As measured, Cd0.5Zn0.5S0.5Se0.5 (wurtzite, P63mc) has a band gap of 2.43 eV (film, 300 K, optical transmission).
Q: What does PBE0@PBE give for the (11-20) ZnCdSSe surface (space group P3m1) (film thickness 8.1 Å)?
A: The calculated E_g (direct) is 3.693 eV.

Q: What does DFT (PBEsol) give for the neutral Te vacancy (V_Te) (site 4 of 6) in a sheet of BiSb₃Te₆ (calculated in a cell of 20 atoms)?
A: The ionisation energy is 4.5 eV.

Task: estimate the DFT (PBEsol) result for CoGe (space group Pm-3m).
Answer: total magnetic moment per atom 0.3 μB/atom

Q: What does PET-OMat-S (machine-learned potential) give for rocksalt SrTe?
A: The ΔH_f is -1.8 eV atom⁻¹.

Task: estimate the DFT-LDA result for a (100)-oriented film of ZrO₂ (slab thickness of about 8 Å).
Answer: ionisation energy 7.6 eV

Task: estimate the DFT (PBEsol) result for the (010) surface of TiTa (space group Cmmm) (13.9 Å film) (remark: doubtful: it includes the strain energy of another functional's geometry).
Answer: surface energy 2.2 J/m²

Q: What does DFT (PBE) give for the (11-20) hexagonal MgCsCl₃ surface (film thickness 11.2 Å)?
A: The ionisation energy is 6.8 eV.

Task: estimate the HSE06@PBE result for the (0 1 0) Al₃P₂As surface (space group Imm2) (film thickness 5.9 Å).
Answer: electron affinity 5.0 eV

Task: estimate the DFT (PBEsol) result for a Cd-on-Sc substitution (Cd_Sc) (site 3 of 3) in InSc₅N₆ (space group P-3m1) (substitution level 1/15).
Answer: calculated widest gap in the density of states around E_F 0.850 eV and calculated energy separation between the highest filled and lowest empty states 0.000 eV

Task: estimate the DFT (PBE) result for GeCSi₈ (space group P1).
Answer: formation energy referenced to the Cm phases of GeSi₄ and CSi₄ 52.49 meV per atom

Q: What does DFT (PBE) give for TiHfSr₂O₆ (space group I4/m)?
A: The cell length a is 5.670 Å and the cell length c is 8.121 Å.

Q: What does HSEsol give for the (1 1 0) β-BeO surface (film thickness 8.2 Å) (remark: doubtful: the cell's symmetry or starting geometry may have kept it from a lower structure)?
A: The ionisation energy is 6.3 eV.

Task: estimate the BLYP result for the (1 0 0) GaLiSSe surface (space group Pmn2₁) (film thickness 9.7 Å).
Answer: ionisation energy 5.5 eV

Q: What does MACE-MPA-0 (machine-learned potential) give for Li₅Na₃Se₄ (space group P-43m)?
A: The G_VRH is 14.50 GPa, the E_Hill is 37.23 GPa, the maximum phonon frequency at Γ (simulation cell) is 324.8 cm^-1, the ν_H is 0.284, the polycrystalline longitudinal sound velocity is 4.242 km/s and the polycrystalline shear wave velocity is 2.330 km/s.

Experimentally, TaSi2 (P6422) has a work function of 4.75 eV.
Task: estimate the DFT (PBE) result for the (101) surface of TaSi2 (space group I4/mmm) (9.1 Å film).
Answer: electron work function 4.8 eV

Task: estimate the DFT (PBEsol) result for a Hf-on-Ti substitution (Hf_Ti) in Al₉NbTi₂ (space group C2/m) (substitution level 1/6).
Answer: DOS near E_F (about ±0.4 eV) 0.340 states/eV per atom

Q: What does r2SCAN+rVV10 give for a Cl-on-S substitution (Cl_S) in 2H-WSSe (substitution level 1/8) (remark: doubtful: the moment doesn't fit the electron count, so bands are partly filled on this k-mesh)?
A: The total spin moment per cell is 0.625 Bohr magnetons and the highest spin moment of any atom is 0.169 Bohr magnetons.

In the lab, TiSi2 (Fddd) shows a work function of 3.95 eV.
Task: estimate the DFT-LDA result for the (0 0 1) C49 TiSi₂ surface (film thickness 5.3 Å).
Answer: electron work function 4.7 eV

In the lab, Bi2Te3 (R-3m) shows a band gap of 0.13 eV (trigonal).
Task: estimate the HSEsol result for Bi₂Te₃ (space group R-3m).
Answer: calculated VBM–CBM gap 0.5 eV

Task: estimate the DFT-LDA result for the neutral As vacancy (V_As) (site 2 of 5) in Ga₆PAs₅ (space group P3m1) (calculated in a cell of 36 atoms).
Answer: calculated energy separation between the highest filled and lowest empty states 0.000 eV

Task: estimate the DFT (r2SCAN) result for Hg₃CdZn₂Te₆ (space group Cm).
Answer: directionally averaged hole effective mass (harmonic mean) 0.113 m0 and formation energy referenced to the Cm phases of ZnHgTe₂ and CdHgTe₂ 7.725 meV per atom

Q: What does PET-OMat-S (machine-learned potential) give for the (1 0 0) Al₂GaSbAs₂ surface (space group I-4m2) (film thickness 4.2 Å)?
A: The surface energy is 0.5 J/m².

In experiments on undoped Si3N4 (P31c), the optical gap is 5.6 eV (powder, diffuse reflectance edge).
Q: What does PBE+D3 give for C substituting for N (site 4 of 4) in alpha-Si3N4 (space group P31c) (1 in 16)?
A: The calculated widest gap in the density of states around E_F is 3.107 eV and the calculated energy separation between the highest filled and lowest empty states is 1.204 eV.

Task: estimate the HSE06@PBE result for Ag2SiTeO6 (space group R3) (remark: doubtful).
Answer: calculated widest gap in the density of states around E_F 2.231 eV

Q: What does DFT (PBE) give for the (1 0 0) Si₂C surface (space group Imm2) (film thickness 9.7 Å)?
A: The avg. NN distance r_NN is 1.950 Å, the slab thickness between the outermost nuclei is 9.314 Å and the min. internuclear distance is 1.805 Å.

Task: estimate the SevenNet-l3i5 (machine-learned potential) result for the (110) surface of zircon-type YAsO4 (space group I41/amd) (7.5 Å film).
Answer: surface energy 0.8 J/m²

Task: estimate the DFT (r2SCAN) result for Mn₂DySi₂ (space group I4/mmm) (remark: doubtful: it includes the strain energy of another functional's geometry).
Answer: ΔH_f -0.6 eV atom⁻¹

Task: estimate the DFT (PBE) result for a Bi-on-Sn substitution (Bi_Sn) in SnGe₇ (space group P3m1) (substitution level 1/4) (remark: doubtful: it includes the strain energy of another functional's geometry).
Answer: energy of substitution 0.8 eV

Q: What does r2SCAN+rVV10 give for ZrW₂TaSe₆S₂ (space group Pm) (remark: doubtful: it includes the strain energy of another functional's geometry)?
A: The ΔH_f is -0.9 eV atom⁻¹.

Q: What does DFT (r2SCAN) give for a neutral N-on-C antisite defect (N_C) (next to 3 Hf and 3 Ti) in TiHf₃C₂N₂ (space group R3m) (supercell size: 32 atoms, reference: pure elements)?
A: The E_form is -1.6 eV.

When Pb2Ag5O6 (P-31m) is measured, a = 5.941, c = 6.435 Å (diffraction).
Task: estimate the DFT (r2SCAN) result for Pb₂Ag₅O₆ (space group P-31m).
Answer: cell length a 5.946 Å and cell length c 6.468 Å

Task: estimate the DFT (PBEsol) result for a neutral Bi-on-Sb antisite defect (Bi_Sb) in a sheet of BiSnSbTe₄ (calculated in a cell of 28 atoms).
Answer: ionisation energy 5.0 eV